{"compound": "ordered Mg0.5Cd0.5SnO3", "space_group": "Cm", "method": "DFT-LDA", "heat of formation [eV atom⁻¹]": -1.98}
{"compound": "Zn2CdSb2P4", "space_group": "P-42m", "method": "r²SCAN", "heat of formation [eV atom⁻¹]": 0.17}
{"compound": "ordered Hf0.5Zr0.5VS4", "space_group": "C2/m", "method": "PBE+D3(BJ)", "heat of formation [eV atom⁻¹]": -1.25}
{"compound": "ordered W0.5Mo0.5SSe", "space_group": "Pm", "method": "PBE+D3(BJ)", "heat of formation [eV atom⁻¹]": -0.80}
{"compound": "beta-tridymite SiO2", "space_group": "P6_3/mmc", "method": "GGA-PBEsol", "heat of formation [eV atom⁻¹]": -2.87, "observed": "SiO2 (P3121): formation enthalpy -910.9 kJ/mol (298 K, Kubaschewski thermochemical tables)"}
{"compound": "aluminum indium arsenide Al5InAs6", "space_group": "Cm", "method": "r²SCAN", "remark": "doubtful: it includes the strain energy of another functional's geometry", "heat of formation [eV atom⁻¹]": -0.59}
{"compound": "ordered Mg0.6Zn0.1Cd0.3O", "space_group": "Pm", "method": "SevenNet-0 (machine-learned potential)", "heat of formation [eV atom⁻¹]": -2.04}
{"compound": "SnZnSSe", "space_group": "R3m", "system": "freestanding sheet, 1 ML", "method": "rVV10", "remark": "doubtful: it includes the strain energy of another functional's geometry", "heat of formation [eV atom⁻¹]": -0.45}
{"compound": "indium gallium antimonide In5Ga2Sb7", "space_group": "R3m", "method": "SevenNet-0 (machine-learned potential)", "heat of formation [eV atom⁻¹]": -0.11}
{"compound": "bismuth antimonide Bi3Sb", "space_group": "Cm", "method": "PET-OMAD-S (machine-learned potential)", "heat of formation [eV atom⁻¹]": 0.00}
{"compound": "Ni2SbTe2", "space_group": "P6_3/mmc", "method": "MACE-MPA-0 (machine-learned potential)", "heat of formation [eV atom⁻¹]": -0.29}
{"compound": "lithium thallium germanide LiTlGe", "space_group": "P6_3mc", "method": "MACE-MPA-0 (machine-learned potential)", "heat of formation [eV atom⁻¹]": -0.02}
{"compound": "intermetallic Ti2PdAu", "space_group": "Pmm2", "method": "GGA-PBEsol", "heat of formation [eV atom⁻¹]": -0.50}
{"compound": "K2AgSbCl6", "space_group": "Fm-3m", "method": "GGA-PBE", "heat of formation [eV atom⁻¹]": -1.24}
{"compound": "ordered Ca3AsCl1.5Br1.5", "space_group": "P-4m2", "method": "SevenNet-l3i5 (machine-learned potential)", "heat of formation [eV atom⁻¹]": -1.93}
{"compound": "ruthenium selenide RuSe2", "space_group": "Pnnm", "method": "GGA-PBEsol", "remark": "doubtful: it includes the strain energy of another functional's geometry", "heat of formation [eV atom⁻¹]": -0.44, "observed": "RuSe2 (Pa-3): formation enthalpy -170.55 kJ/mol, or -0.5892 eV/atom"}